Computed values

formula; space group; case; observed; method; result
GeSi2N4; Imma, No. 74; C replacing N (C(N)) (next to 1 Ge and 3 Si), 6.25% C; -; GGA-PBEsol; "a 5.582 angstrom; lattice parameter b 5.647 angstrom; c 7.945 angstrom; mean dopant-site bond length (CN = 4) 1.938 angstrom; ΔV_atom/V_atom 1.102 %"
half-Heusler MnCoTe; -; -; -; GGA-PBEsol; a 5.769 angstrom
cubic Y2O3; Ia-3; -; a = 10.6 Å (bixbyite, phase in directionally solidified NiO-Y2O3 eutectic, X-ray diffraction); GGA-PBEsol; a 10.54 angstrom
HfAl; -; slab model of the (11-20) surface, about 8 Å thick; -; GGA-PBE; "a 4.850 angstrom; lattice parameter b 5.304 angstrom; nearest-neighbor distance averaged over all atoms 2.849 angstrom; vertical distance between the top and bottom atoms 5.912 angstrom"
SrCaSi; Pnma; As substituting for Si, 12.5% As; -; GGA-PBEsol; "a 7.937 angstrom; lattice parameter b 4.876 angstrom; c 9.047 angstrom; mean dopant-site bond length (CN = 9) 3.276 angstrom; ΔV_atom/V_atom -0.484 %"
NbSSe; R3m; -; -; PBE+D3(BJ); "a 3.356 angstrom; c 18.23 angstrom; volumetric mass density 5.712 g/cm³; nearest-neighbor distance averaged over all atoms 2.506 angstrom; mean layer spacing 6.077 angstrom"
Ba3Ti2O7; Fmm2, No. 42; N replacing O (N(O)) (site 3 of 3), 1 in 14; -; r²SCAN; "a 5.681 angstrom; lattice parameter b 21.44 angstrom; c 5.697 angstrom; mean dopant-site bond length (CN = 2) 2.085 angstrom; ΔV_atom/V_atom 0.637 %"
MoPt2; Immm, No. 71; -; a = 2.765, b = 3.938, c = 8.296 Å (diffraction, on the paper's own axes); r²SCAN; "a 2.760 angstrom; lattice parameter b 3.961 angstrom; c 8.315 angstrom"
Al4P2AsSb; R3m; Se substituting for Sb, 1 in 4; -; r²SCAN; "a 4.000 angstrom; c 39.43 angstrom; mean dopant-site bond length (CN = 4) 2.550 angstrom; ΔV_atom/V_atom -1.766 %"
cubic double perovskite Ba2NaOsO6; -; -; a = 8.281 Å (time-of-flight neutron powder diffraction); GGA-PBE; a 8.357 angstrom
CdZnTe2; P3m1, No. 156; In replacing Cd (In(Cd)) (site 3 of 3), 1 in 9; -; GGA-PBEsol; "a 4.444 angstrom; c 22.01 angstrom; mean dopant-site bond length (CN = 4) 2.882 angstrom; ΔV_atom/V_atom 1.012 %"
Mo3Fe3Ge2; Pmmm, No. 47; -; -; GGA-PBE; "a 3.339 angstrom; lattice parameter b 4.074 angstrom; c 8.154 angstrom; volumetric mass density 8.991 g/cm³; nearest-neighbor distance averaged over all atoms 2.618 angstrom; average nearest-neighbor distance around Mo (CN = 12) 2.721 angstrom"